Computed values

| Compound | Space group | System | Theory | Remark | Result | expt. |
|---|---|---|---|---|---|---|
| cubic Ca₆SnO₈ | Fm3̄m, cubic | (210) facet | r²SCAN | - | surface energy 1.29 J/m2 | - |
| orthorhombic Na₂AgAs | Pnma, orthorhombic | - | r2SCAN+rVV10 | - | volume 22.6 Å³/atom | Na2AgAs (C2221): volume = 22.60 Å³/atom (diffraction) |
| Ag2GaBSe4 | I-4 | (121) surface | r²SCAN | - | surface energy 0.41 J/m2 | - |
| rhombohedral Ba₃NiO₄ | R3̄, rhombohedral | - | r2SCAN+U | - | volume 18.5 Å³/atom | - |
| triclinic CuSi₂O₅ | P1̄, triclinic | - | r2SCAN+U+rVV10 | the magnetic order is undecided | largest atomic moment 0.72 μB; magnetisation 0.10 T; lead of parallel spins over the best other order 0.0 meV per magnetic atom | - |
| monoclinic DyY₃S₆ | P2₁/m, monoclinic | - | r2SCAN+rVV10 | - | formation energy -2.43 eV/atom | - |
| tetragonal Tl₂InAlP₄ | I4̄, tetragonal | (100) facet | r2SCAN+rVV10 | - | ionization energy 5.32 eV | - |
| monoclinic La₂Cu(SeO₃)₄ | P2₁/c, monoclinic | - | r2SCAN+U+rVV10 | - | formation energy -1.81 eV/atom | - |
| tetragonal CuAlTe₂ | P4̄m2, tetragonal | interstitial H | r2SCAN, against HSE06's band edges | - | defect's donor level, below the conduction-band bottom 1.14 eV; defect's acceptor level, above the valence-band top 0.49 eV; defect's deepest level, from the nearer band edge 0.49 eV; formation energy of interstitial H⁺ at the valence-band top 1.36 eV | - |
| rhombohedral Th₃Pt₄ | R3̄, rhombohedral | (112̄0) facet | r²SCAN | - | work function 3.54 eV | - |
| tetragonal MgSnO₂(OH)₂ | P4₂/m, tetragonal | - | r²SCAN | - | volume 11.2 Å³/atom | - |
| α-quartz-type GaAsO4 | P3121 | - | r²SCAN | - | electronic permittivity by r2SCAN 2.91 | - |
| NaPrBiScO6 | Pc | - | HSE | 4f levels left out | theoretical band gap 3.61 eV | - |
| monoclinic Cu₁₃O₇ | P2/c, monoclinic | - | r2SCAN+U+rVV10 | the magnetic order is undecided | net magnetic moment 0.05 μB/atom | - |
| KBa2Ta2VO9 | P-3m1 | (01-12) surface, slab: large | the study of adsorption in HSE06+D4 (starting from r2SCAN's structures) | - | adsorption energy of CO by HSE06+D4 -0.58 eV | - |
| orthorhombic GaCrMo₂O₈ | Immm, orthorhombic | - | r²SCAN | - | shear modulus 123 GPa; Young's modulus 315 GPa | - |
| trigonal NaTi₂O₃ | P3̄m1, trigonal | (011̄2) facet | r²SCAN | - | surface energy 0.89 J/m2 | - |
| monoclinic HfTiO₄ | C2/m, monoclinic | - | r²SCAN | - | bulk modulus 179 GPa | HfTiO4 (columbite-type (alpha-PbO2), disordered cations, Pbcn): bulk modulus = 147 GPa (ceramic, 300 K, high-pressure x-ray diffraction) |
| orthorhombic TlNbB₂O₆ | Pna2₁, orthorhombic | - | r²SCAN | - | bulk modulus 38 GPa | - |
| hexagonal LiP₃H₂ | P6₁22, hexagonal | - | HSEsol | - | theoretical least direct gap 2.67 eV; density 1.67 g/cm³; energy above competing phases 37 meV/atom | - |
| monoclinic NbNCl₂ | C2/m, monoclinic | - | r2SCAN+rVV10 | - | density 3.52 g/cm³; energy above competing phases -8 meV/atom; cohesive energy 4.96 eV/atom | - |
| tetragonal Li₂Pd₂Cu | I4/mmm, tetragonal | - | r²SCAN | - | shear modulus 31 GPa; Young's modulus 81 GPa | - |
| trigonal AlSi₂C₂N | P3m1, trigonal | - | evGW0 | - | theoretical band gap 3.85 eV | - |
| La3NiBi | Pnma | - | r²SCAN | - | bulk modulus 41 GPa | - |
| Ca2WTeO8 | Pnc2 | - | r²SCAN | - | formation energy -2.41 eV/atom | - |
| Na6O(SO4)2 | Fm-3m | - | r²SCAN | - | theoretical band gap 3.65 eV | - |
| orthorhombic TiNb₂WMoTc₂ | Pnma, orthorhombic | - | r²SCAN | - | bulk modulus 241 GPa | - |
| Ag7MnTiV7O8F32 | P1 | - | r²SCAN | - | density 4.46 g/cm³; energy above competing phases 22 meV/atom; cohesive energy 4.54 eV/atom | - |
| In2AlP3 | Cc | - | HSE06 with spin-orbit coupling where it matters, at 300 K | - | density-of-states mass of the holes in HSE06 0.88 mₑ | - |
| Ruddlesden-Popper Sr₂TiO₄ | I4/mmm, tetragonal | - | r²SCAN | - | electronic permittivity by r2SCAN 4.54 | electronic permittivity = 4.5 (powder, infrared reflectivity fit) |
| trigonal Y₃Ni₂₅ | P3̄m1, trigonal | (0001) facet | r²SCAN | - | surface energy 1.94 J/m2 | - |
| monoclinic LiAgSiTe₃ | Cc, monoclinic | - | r2SCAN+rVV10 | - | density 4.96 g/cm³; energy above competing phases 27 meV/atom; cohesive energy 3.19 eV/atom | - |